Computed values

According to SOGGA11, AgCuZnSiS4 [I-4] (remark: doubtful) has a reciprocal of the direction-averaged inverse hole effective mass of 0.566 mₑ.

According to DFT-r2SCAN, Ca3LaFe4C4 [I4mm] (remark: without LO-TO splitting) has a top zone-centre optical mode of 633 1/cm.

At the DFT (LDA) level, Pb<sub>2</sub>ZnO<sub>2</sub>Cl<sub>2</sub> [C2/m, No. 12] shows a reciprocal of the direction-averaged inverse hole effective mass of 0.944 mₑ.

According to HSE06+D3, SiSeS [P2<sub>1</sub>, No. 4] has a ρ of 2.972 g/cc, an avg. NN distance r<sub>NN</sub> of 2.175 Å, a cell length a of 6.029 Å, a b-axis lattice constant of 8.068 Å, a cell parameter along the c axis of 6.546 Å and a cell angle beta (conventional cell) of 102.4 °. Experimentally, SiSeS (phase not stated) has a density of 2.63 g/cm³ (orthorhombic, shock-synthesised).

At the DFT-PBEsol level, stannite Ag<sub>2</sub>CdGeSe<sub>4</sub> shows an atomic volume of 26 Å³ per atom.

At the r²SCAN-L level, ZrN [R3m] shows an atomic volume of 12 Å³ per atom. In experiments on ZrN (Fm-3m), the volume is 11.99 Å³/atom (diffraction).

According to DFT-r2SCAN, In<sub>5</sub>P<sub>3</sub>As<sub>2</sub> [Imm2, No. 44] has a B<sub>0</sub> of 64 GPa.

At the DFT-PBEsol level, TiVZn<sub>4</sub> [P4/mmm, No. 123] shows a c<sub>33</sub> of 160.6 GPa, a c<sub>44</sub> of 111.2 GPa, an intraband plasma frequency ω<sub>p</sub> (isotropic average) of 4.852 eV, a ħω_p,ab of 5.327 eV, a c-axis Drude plasma frequency of 3.725 eV and a directionally averaged resistivity–mean free path product of 10.35 10⁻¹⁶ Ω m².

According to TASK, HgNO2 [P21/c] has a calculated band gap E<sub>g</sub> of 2.6 eV.

According to DFT (LDA), Mg<sub>3</sub>Zn<sub>2</sub>Te<sub>5</sub> [I-4m2, No. 119] has an atomic volume of 31 Å³ per atom.

At the DFT-HSE06 level, NaLi<sub>2</sub>GaI<sub>4</sub> [I4/mmm, No. 139] shows a calculated band gap E<sub>g</sub> of 2.3 eV.

According to B3LYP+SOC, Ge3SiO8 [Immm] has a calculated min. direct gap of 4.709 eV.

At the DFT-PBEsol level, In<sub>2</sub>B<sub>3</sub>As<sub>2</sub>Sb<sub>3</sub> [Imm2, No. 44] shows an atomic volume of 22 Å³ per atom.

At the DFT-r2SCAN level, Ta4CN [C2/m] shows a cell length a of 11.16 Å, a b-axis lattice constant of 3.099 Å, a cell parameter along the c axis of 5.368 Å, a ρ of 15.29 g/cc, an avg. NN distance r<sub>NN</sub> of 2.174 Å and a cell angle beta (conventional cell) of 118.7 °.

According to DFT-PBEsol, YMoC<sub>2</sub> [P6<sub>3</sub>/mmc, No. 194] (with the lattice vectors of ScMoC<sub>2</sub>) has a density of states within about 0.2 eV of the Fermi energy of 0.392 states/eV per atom.

At the revTPSS level, Pd5PtSn2 [I4/mmm] (remark: doubtful: it includes the strain energy of another functional's geometry) shows an alloy formation enthalpy from the Pm-3m parent compounds Pt<sub>3</sub>Sn and Pd<sub>3</sub>Sn of -9.232 meV/atom.